When Ba2YRuO6 (Fm-3m) is measured, a = 8.338 Å (295 K, powder X-ray diffraction). Calculations on cubic double perovskite barium yttrium ruthenium oxide with DFT (PBEsol) yield a lattice constant a of 8.312 Å.
With MACE-MPA-0+D3(BJ) (machine-learned potential), we obtain for a 2D form of BiLiCl₂Br₂ (space group Cmmm, #65) (number of layers: 1) an energy of formation of -1.29 eV/atom.
Calculations on a Sb-on-Cd substitution in ordered Cd₀.₂₅Zn₀.₇₅S₀.₇₅Se₀.₂₅ (space group R3m, #160) (site fraction 1/4) with DFT (PBEsol) yield a substitution energy of 2.69 eV.
With DFT (PBEsol), we obtain for the (11-20) surface of RuNiGe4 (space group R-3m) (8.1 Å film) a density of states within about 0.2 eV of the Fermi level of 0.540 states/eV per atom.